At the PET-MAD-S 1.6 (machine-learned potential) level, SrLaAu2P2 in P-3m1 shows an elastic constant C44 of 35.17 GPa, a Poisson's ratio (Hill average) of 0.294, a longitudinal speed of sound in a polycrystal of 3.670 km/s, a transverse speed of sound in a polycrystal of 1.983 km/s and an elastic Debye temperature of 232.0 K.
At the DFT-PBEsol level, PdCuSc2 in Fm-3m shows an elastic constant C44 of 49.00 GPa, a Poisson's ratio (Hill average) of 0.340, a longitudinal speed of sound in a polycrystal of 5.101 km/s, a transverse speed of sound in a polycrystal of 2.511 km/s and an elastic Debye temperature of 326.1 K.
According to PET-OMAD-S (machine-learned potential), Ge3C in P-3m1 has an elastic constant C44 of 49.98 GPa, a Poisson's ratio (Hill average) of 0.270, a Vickers hardness (empirical estimate) of 7.766 GPa, a longitudinal speed of sound in a polycrystal of 5.381 km/s, a transverse speed of sound in a polycrystal of 3.020 km/s and an elastic Debye temperature of 389.7 K.
According to PET-MAD-S 1.6 (machine-learned potential), MgCdZn3Se5 in R3m has an elastic constant C44 of 18.78 GPa, a Poisson's ratio (Hill average) of 0.316, a longitudinal speed of sound in a polycrystal of 4.150 km/s, a transverse speed of sound in a polycrystal of 2.152 km/s and an elastic Debye temperature of 246.6 K.
At the SevenNet-0 (machine-learned potential) level, Sc3CoPt2 in P4/mmm shows an elastic constant C44 of 23.04 GPa and a Poisson's ratio (Hill average) of 0.444.
According to SevenNet-0 (machine-learned potential), Ca2AlO4 in I4/mmm has an elastic constant C44 of 47.71 GPa, a Poisson's ratio (Hill average) of 0.337, a longitudinal speed of sound in a polycrystal of 7.611 km/s, a transverse speed of sound in a polycrystal of 3.773 km/s and an elastic Debye temperature of 553.0 K.
At the PET-MAD-S 1.6 (machine-learned potential) level, NbRuMo4 in P3m1 shows an elastic constant C44 of 91.03 GPa, a Poisson's ratio (Hill average) of 0.304, a longitudinal speed of sound in a polycrystal of 5.246 km/s, a transverse speed of sound in a polycrystal of 2.782 km/s and an elastic Debye temperature of 369.9 K.
At the DFT-PBEsol level, LiMn2GaO4 in I-42m (remark: not the ground state) shows an elastic constant C44 of 40.37 GPa, a largest spin moment on one atom of 4.056 μB, a Poisson's ratio (Hill average) of 0.375, a longitudinal speed of sound in a polycrystal of 5.687 km/s, a transverse speed of sound in a polycrystal of 2.547 km/s and an elastic Debye temperature of 373.8 K.
At the SevenNet-0 (machine-learned potential) level, Ti2CO in P-3m1 shows an elastic constant C44 of 85.27 GPa, a Poisson's ratio (Hill average) of 0.332, a longitudinal speed of sound in a polycrystal of 7.837 km/s, a transverse speed of sound in a polycrystal of 3.929 km/s and an elastic Debye temperature of 604.5 K.
At the DFT-PBEsol level, CsRb2TaTe4 in I-42m shows an elastic constant C44 of -2.59 GPa.
At the MACE-MPA-0 (machine-learned potential) level, LaIrGa3 in I4mm shows an elastic constant C44 of 32.83 GPa, a Poisson's ratio (Hill average) of 0.342, a longitudinal speed of sound in a polycrystal of 3.540 km/s, a transverse speed of sound in a polycrystal of 1.735 km/s and an elastic Debye temperature of 212.2 K.
At the PET-OMAD-S (machine-learned potential) level, MgSi2 in R-3m shows an elastic constant C44 of 37.66 GPa, a Poisson's ratio (Hill average) of 0.234, a longitudinal speed of sound in a polycrystal of 7.306 km/s, a transverse speed of sound in a polycrystal of 4.306 km/s and an elastic Debye temperature of 533.9 K.
According to PET-OMAD-S (machine-learned potential), ZrCdAg2 in I-4m2 has an elastic constant C44 of 62.31 GPa and a Poisson's ratio (Hill average) of 0.383.
At the SevenNet-0 (machine-learned potential) level, ScInAl2N4 in P-4m2 shows an elastic constant C44 of 92.75 GPa, a Poisson's ratio (Hill average) of 0.313, a longitudinal speed of sound in a polycrystal of 7.742 km/s, a transverse speed of sound in a polycrystal of 4.038 km/s and an elastic Debye temperature of 573.5 K.
According to DFT (LDA), AuInSn in F-43m has an elastic constant C44 of 16.88 GPa, a Poisson's ratio (Hill average) of 0.402, a longitudinal speed of sound in a polycrystal of 3.231 km/s, a transverse speed of sound in a polycrystal of 1.310 km/s and an elastic Debye temperature of 154.8 K.
At the hybrid DFT (HSE06) level, InAl3NSb3 in R3m (remark: doubtful: the cell is unstable against strain in DFT) shows an elastic constant C44 of 24.54 GPa, a Poisson's ratio (Hill average) of 0.382, a longitudinal speed of sound in a polycrystal of 4.254 km/s, a transverse speed of sound in a polycrystal of 1.858 km/s and an elastic Debye temperature of 215.7 K.
According to PET-OMat-S (machine-learned potential), In2Ga2AlAs5 in I-4m2 has an elastic constant C44 of 40.54 GPa, a Poisson's ratio (Hill average) of 0.264, a Vickers hardness (empirical estimate) of 4.717 GPa, a longitudinal speed of sound in a polycrystal of 4.444 km/s, a transverse speed of sound in a polycrystal of 2.518 km/s and an elastic Debye temperature of 281.5 K.
According to MACE-MPA-0 (machine-learned potential), Na2LiRhCl6 in R3 has an elastic constant C44 of 5.60 GPa, a Poisson's ratio (Hill average) of 0.284, a longitudinal speed of sound in a polycrystal of 3.450 km/s, a transverse speed of sound in a polycrystal of 1.895 km/s and an elastic Debye temperature of 215.5 K.
At the PET-MAD-S 1.6 (machine-learned potential) level, BaSc2As2 in I4/mmm shows an elastic constant C44 of 13.09 GPa, a Poisson's ratio (Hill average) of 0.314, a longitudinal speed of sound in a polycrystal of 4.044 km/s, a transverse speed of sound in a polycrystal of 2.106 km/s and an elastic Debye temperature of 234.5 K.
According to PET-OMat-S (machine-learned potential), Au2PdInSb in P3m1 has an elastic constant C44 of 34.46 GPa, a Poisson's ratio (Hill average) of 0.437, a longitudinal speed of sound in a polycrystal of 2.906 km/s, a transverse speed of sound in a polycrystal of 0.975 km/s and an elastic Debye temperature of 117.1 K.
At the SevenNet-l3i5 (machine-learned potential) level, GaSnIO6 in P312 shows an elastic constant C44 of 31.91 GPa, a Poisson's ratio (Hill average) of 0.305, a longitudinal speed of sound in a polycrystal of 4.839 km/s, a transverse speed of sound in a polycrystal of 2.564 km/s and an elastic Debye temperature of 356.4 K.
At the MACE-MPA-0 (machine-learned potential) level, RbKAgNbO4 in I-4 shows an elastic constant C44 of 15.27 GPa, a highest zone-centre vibration of the computed cell of 748.4 cm⁻¹, a Poisson's ratio (Hill average) of 0.368, a longitudinal speed of sound in a polycrystal of 3.688 km/s, a transverse speed of sound in a polycrystal of 1.683 km/s and an elastic Debye temperature of 203.8 K.
At the PET-OMAD-S (machine-learned potential) level, Mg3Zn3S5Se in P3m1 shows an elastic constant C44 of 16.91 GPa, a Poisson's ratio (Hill average) of 0.342, a longitudinal speed of sound in a polycrystal of 5.283 km/s, a transverse speed of sound in a polycrystal of 2.586 km/s and an elastic Debye temperature of 311.6 K.
At the DFT (r2SCAN) level, PdSn2 in Fm-3m shows an elastic constant C44 of 21.84 GPa, a Poisson's ratio (Hill average) of 0.384, a longitudinal speed of sound in a polycrystal of 3.804 km/s, a transverse speed of sound in a polycrystal of 1.653 km/s and an elastic Debye temperature of 196.2 K. In the lab, PdSn2 (tetragonal, I41/acd) shows a Debye temperature of 172.2 K (calorimetric, low-temperature heat capacity).
At the PET-OMAD-S (machine-learned potential) level, AgPtPd2 in P4/mmm shows an elastic constant C44 of 94.10 GPa, a Poisson's ratio (Hill average) of 0.362, a longitudinal speed of sound in a polycrystal of 4.285 km/s, a transverse speed of sound in a polycrystal of 1.995 km/s and an elastic Debye temperature of 270.8 K.
At the PET-OMat-S (machine-learned potential) level, Li6OTe2 in P-3m1 shows an elastic constant C44 of 17.66 GPa, a Poisson's ratio (Hill average) of 0.296, a longitudinal speed of sound in a polycrystal of 3.860 km/s, a transverse speed of sound in a polycrystal of 2.079 km/s and an elastic Debye temperature of 271.2 K.
According to rigid-ion Morse (force field), SrCa2O3 in P-3m1 has an elastic constant C44 of 76.60 GPa, a Poisson's ratio (Hill average) of 0.269, a longitudinal speed of sound in a polycrystal of 6.605 km/s, a transverse speed of sound in a polycrystal of 3.714 km/s and an elastic Debye temperature of 502.9 K.
According to PET-OMat-S (machine-learned potential), ZnIn4As4S in R3m has an elastic constant C44 of 22.18 GPa, a Poisson's ratio (Hill average) of 0.283, a longitudinal speed of sound in a polycrystal of 4.031 km/s, a transverse speed of sound in a polycrystal of 2.217 km/s and an elastic Debye temperature of 242.3 K.
According to PET-MAD-S 1.6 (machine-learned potential), Lu4SnN2S in P-6m2 has an elastic constant C44 of 88.44 GPa, a Poisson's ratio (Hill average) of 0.219, a longitudinal speed of sound in a polycrystal of 4.610 km/s, a transverse speed of sound in a polycrystal of 2.764 km/s and an elastic Debye temperature of 349.2 K.
At the DFT-PBEsol level, Ru2Al7 in P-31m shows an elastic constant C44 of 66.07 GPa, a Poisson's ratio (Hill average) of 0.320, a longitudinal speed of sound in a polycrystal of 6.380 km/s, a transverse speed of sound in a polycrystal of 3.282 km/s and an elastic Debye temperature of 446.2 K.
At the MACE-MPA-0 (machine-learned potential) level, CdTiTeO6 in P312 shows an elastic constant C44 of 33.53 GPa, a Poisson's ratio (Hill average) of 0.313, a longitudinal speed of sound in a polycrystal of 5.579 km/s, a transverse speed of sound in a polycrystal of 2.911 km/s and an elastic Debye temperature of 415.5 K.
According to PET-MAD-S 1.6 (machine-learned potential), PbSn4SeTe4 in I4/mmm has an elastic constant C44 of 9.04 GPa, a Poisson's ratio (Hill average) of 0.286, a longitudinal speed of sound in a polycrystal of 3.148 km/s, a transverse speed of sound in a polycrystal of 1.723 km/s and an elastic Debye temperature of 180.2 K. Experiment gives Pb0.2Sn0.8Se0.2Te0.8 (alloy, Fm-3m) a Debye temperature of 190.5 K (from elastic constants, from measured sound speeds).